{"formula": "CuPdPt2O6", "sg": "Cmmm, No. 65", "case": "temperature: 300", "xc": "Boltzmann equation in PET-OMat, on a structure that the potential relaxed and DFT didn't", "mean LTC at 300 K (phonon Boltzmann equation, machine-learned force field) [W/(m K)]": 25.74, "MLIP-BTE lattice thermal conductivity κ_L in the best-conducting direction at 300 K [W/(m K)]": 43.88, "MLIP-BTE phonon thermal conductivity at 300 K, minimised over all directions [W/(m K)]": 14.33, "max-to-min anisotropy ratio of the phonon thermal conductivity at 300 K from BTE calculations with a machine-learned force field": 3.06, "isotropic average of κ_l at 300 K in the absence of isotopic disorder (MLFF-based Boltzmann transport calculation) [W/(m K)]": 26.30, "mean ratio of phonon linewidth to phonon frequency at 300 K from the Boltzmann equation with MLIP force constants [%]": 0.92}
{"formula": "carbon diselenide", "sg": "Cmce, No. 64", "xc": "HSE06+D3", "highest Γ-point phonon frequency without LO–TO splitting (HSE06) [cm^-1]": 1325, "dS/dΩ of the strongest Raman line with ω > 50 cm⁻¹ (HSE06) [10⁻⁹ per cm and steradian]": 9107.9, "fraction of the total integrated Raman intensity in the strongest peak (HSE06) [%]": 65, "total Raman scattering efficiency above 50 cm⁻¹ (HSE06, LO modes excluded) [10⁻⁹ per cm and steradian]": 13961.6, "HSE06 Raman shift of the most intense line [cm^-1]": 53}
{"formula": "BeHgSi2As4", "sg": "I-4, No. 82", "xc": "HSEsol, of the electrons alone, at long wavelengths", "Δn": 0.010, "optical refractive index": 3.358}
{"formula": "CaScHg2", "sg": "Fm-3m, No. 225", "xc": "r2SCAN meta-GGA", "G-modulus [GPa]": 29, "Young's modulus of elasticity [GPa]": 76}
{"formula": "BiInSe2", "sg": "P63/mmc, No. 194", "xc": "r2SCAN+rVV10", "mass density [g/cm3]": 7.04, "ΔE vs. competing phases [meV/atom]": 101, "E_coh per atom [eV atom⁻¹]": 3.07, "N(E_F) [per eV per atom]": 0.01}
{"formula": "ZnAl2SiN4", "sg": "I-4, No. 82", "xc": "r2SCAN meta-GGA", "mass density [g/cm3]": 4.10, "E_coh per atom [eV atom⁻¹]": 5.32}
{"formula": "ordered Sc2Se2.5S0.5", "sg": "C2/m, No. 12", "xc": "r2SCAN meta-GGA", "mean free path above which phonons carry half of the heat at 300 K (Boltzmann transport, r²SCAN) [nm]": 29.9, "relative weight of four-phonon processes in the scattering of heat-conducting phonons at 300 K (r2SCAN Boltzmann transport) [%]": 7.2, "fraction of bulk lattice thermal conductivity retained at a grain size of 50 nm at 300 K (r2SCAN) [%]": 59}
{"formula": "V3W", "sg": "Pm-3n, No. 223", "xc": "r2SCAN meta-GGA", "average volume per atom [A^3/atom]": 14}
{"formula": "RbBaSnNbO6", "sg": "F-43m, No. 216", "case": "temperature: 300", "xc": "HSE06 hybrid DFT", "maximum directional lattice thermal conductivity κ_lat at T = 300 K (BTE with HSE06 force constants) [W/(m K)]": 8.50, "isotopically pure mean κ_L at 300 K (HSE06, BTE) [W/(m K)]": 8.59, "relative weight of the four-phonon channel in the scattering of phonons that carry heat, from HSE06-based Boltzmann transport at 300 K [%]": 5.0, "HSE06 BTE mean free path Λ_50 at 50% thermal conductivity accumulation at 300 K [nm]": 37.8, "κ_ph(300 K) along a from HSE06 Boltzmann transport calculations [W/(m K)]": 8.50, "κ_ph,b (300 K, HSE06 BTE) [W/(m K)]": 8.50}
{"formula": "ordered In0.25Ga0.25Al0.5N", "sg": "P-4m2, No. 115", "xc": "DD-r2SCANH with spin-orbit coupling", "calculated band-gap energy [eV]": 3.5}
{"formula": "manganese(II) fluoride", "sg": "Pa-3, No. 205", "case": "temperature: 300", "expt.": "MnF2 (P42/mnm): thermal conductivity 7.7 W/(m K) (single crystal, along a, 300 K)", "xc": "Boltzmann equation in r2SCAN", "remark": "without scattering by spins", "directionally averaged lattice thermal conductivity κ_L at 300 K from the r2SCAN phonon BTE [W/(m K)]": 3.42, "r2SCAN BTE phonon thermal conductivity κ_ph in the direction of poorest heat conduction at 300 K [W/(m K)]": 3.42, "lattice thermal conductivity anisotropy ratio κ_max/κ_min at 300 K (BTE, r2SCAN)": 1.00}
{"formula": "CrMnSi4", "sg": "P6222", "xc": "r2SCAN meta-GGA", "remark": "the magnetic order is undecided", "magnetization M [μB/atom]": 0.2}
{"formula": "RhBi3", "sg": "Pnma, No. 62", "xc": "vdW-DF-cx", "average volume per atom [A^3/atom]": 27}
{"formula": "TlSbTe2", "sg": "R-3m", "expt.": "density 7.26 g/cm³", "xc": "rev-vdW-DF2", "mass density [g/cm3]": 7.14, "ΔE vs. competing phases [meV/atom]": -22}
{"formula": "Bi2SeS2", "sg": "R3m, No. 160", "xc": "r2SCAN meta-GGA", "average volume per atom [A^3/atom]": 28}
{"formula": "ordered TlAgHg0.5Zn1.5As2Se6(010) slab", "sg": "P1, No. 1", "xc": "r2SCAN meta-GGA", "surface energy per unit area [J/m^2]": 0.2}
{"formula": "ScInSe2", "sg": "R-3m, No. 166", "xc": "r2SCAN meta-GGA", "average volume per atom [A^3/atom]": 26}
{"formula": "ScHfC2", "sg": "R-3m, No. 166", "xc": "G₀W₀@r2SCAN", "G0W0 electron lifetime at 2 eV [fs]": 8.3, "hot-electron inelastic mean free path at 2 eV calculated with G0W0 [nm]": 7.6, "hot-electron inelastic mean free path at 5 eV calculated with G0W0 [nm]": 2.1, "G0W0 hole lifetime at 2 eV [fs]": 2.4, "hole IMFP at 2 eV (G0W0) [nm]": 0.6}
{"formula": "Ba3SnS", "sg": "Pnma, No. 62", "xc": "r2SCAN+rVV10", "bulk elastic modulus [GPa]": 30}
{"formula": "V13O16", "sg": "I-43m, No. 217", "xc": "r2SCAN meta-GGA", "mass density [g/cm3]": 5.16, "E_coh per atom [eV atom⁻¹]": 6.14, "N(E_F) [per eV per atom]": 0.272}
{"formula": "schafarzikite-type MgSb2O4", "case": "temperature: 900, bands: hse06, carriers: electrons, doping: 19", "xc": "strained cells' stresses (r2SCAN)", "longitudinal elastic constant supplied to AMSET [GPa]": 90}
{"formula": "CuBe2Al4", "sg": "Cmcm, No. 63", "xc": "r2SCAN meta-GGA", "mass density [g/cm3]": 3.43, "ΔE vs. competing phases [meV/atom]": 161, "E_coh per atom [eV atom⁻¹]": 3.62, "N(E_F) [per eV per atom]": 0.27}
{"formula": "NaCl-type calcium telluride", "expt.": "optical gap 4.1 eV, density 4.33 g/cm³ (B1)", "xc": "r2SCANh", "calculated smallest direct band-gap energy E_g,dir [eV]": 3.64, "calculated band-gap energy (incl. SOC) [eV]": 2.19, "mass density [g/cm3]": 4.28, "ΔE vs. competing phases [meV/atom]": -1026}
{"formula": "BeSiN2", "sg": "P-4m2", "case": "(100) surface", "xc": "r2SCAN+rVV10", "surface energy per unit area [J/m^2]": 3.3}